Calculated properties

calcium silver telluride (CaAg<sub>2</sub>Te<sub>2</sub>) (P-3m1, trigonal) / r2SCAN / modulus of rigidity 16 GPa / modulus of elasticity in tension 42 GPa
lithium tin vanadium oxide (LiSnVO<sub>4</sub>) (Imma, orthorhombic) / r2SCAN+U+rVV10 / density 5.00 g/cm3 / decomposition energy ΔE<sub>d</sub> (compound minus competing phases) 41 meV atom⁻¹
Co-Ga-Sn compound Co<sub>3</sub>GaSn<sub>5</sub> (C2/m, monoclinic) / r2SCAN / bulk modulus B<sub>0</sub> 90 GPa
YFe4Si2 (Pnnm) / PBEsol+DMFT at 600 K with a fixed double counting, paramagnetic / E<sub>g</sub> (DMFT, paramagnetic) 0.0 eV / m*/m<sub>band</sub> (DMFT) 3.10 / Sommerfeld parameter γ per f.u. in dynamical mean-field theory (DMFT) 121.2 mJ/(mol K²) / largest DMFT instantaneous on-site magnetic moment (z component) 2.19 μ_B / max. long-lived local moment m<sub>z</sub> (DMFT, PM phase) 1.50 μ_B
silver manganese fluoride (Ag<sub>6</sub>MnF<sub>12</sub>) (R-3, rhombohedral), (11-20)-oriented surface / r2SCAN / work function 6.34 eV
yttrium zinc silicide (Y<sub>2</sub>ZnSi<sub>3</sub>) (Fddd, orthorhombic) / r2SCAN / bulk modulus B<sub>0</sub> 97 GPa
mercury beryllium selenide (Hg<sub>3</sub>BeSe<sub>4</sub>) (I-42m, tetragonal), (101)-oriented surface / r2SCAN+rVV10 / E<sub>surf</sub> 0.43 J/m2
Mg2ZrO4 (P4322) / HSE06 / calculated lowest direct bandgap 6.31 eV
scandium oxide (Sc<sub>5</sub>O<sub>7</sub>) (P-1, triclinic), (12-1)-oriented surface / r2SCAN / work function 1.52 eV
LaCuNb2O7 (P4/mmm) / derived from the RPA on formation and cohesion (on r2SCAN's orbitals) / RPA-calculated energy of formation per atom of oxygen -4.25 eV
Li2ZnGeS4 (I-42m) / r2SCAN / calculated energy gap 2.62 eV; vs expt.: Li2ZnGeS4 (α, orthorhombic): band gap = 4.07 eV
lithium copper germanide (LiCuGe) (P-6m2, hexagonal) / r2SCAN / bulk modulus B<sub>0</sub> 73 GPa
FeB-type MnB / r2SCAN+rVV10 / average volume per atom 8.3 Å3/atom; vs expt.: volume = 8.59 Å³/atom (300 K, diffraction)
cubic CaTiO<sub>3</sub> / HSE06 under pressure (with r2SCAN's cells and pressures) / HSE06 volume deformation potential of the minimum direct band gap -1.98 eV
magnesium manganese fluoride (MgMnF<sub>5</sub>) (C2/c, monoclinic) / r2SCAN+U / average volume per atom 12.1 Å3/atom
Y3C2 (C2/m), (001) surface / r2SCAN / work function 3.80 eV